DFT (PBEsol) gives 4H-silicon carbide (#186) (relaxed from P63mc polymorph 2) a volume of 10.4 Å³ per atom. Experimentally, SiC (24-layer polytype, R3m) has a volume of 10.37 Å³/atom (diffraction).
r2SCAN meta-GGA predicts that Nb4TiCN4 (R3m) (at 5 GPa) has a volume of 10.5 Å³ per atom.
DFT (PBEsol) gives rhombohedral Al2 Bi1 La1 O6 (#155) (-1% equibiaxial strain in (0001)) a volume of 10.6 Å³ per atom.
DFT (PBE) predicts that monoclinic Cd2 Cu1 Ga1 Se4 (#8) has a volume of 26.2 Å³ per atom.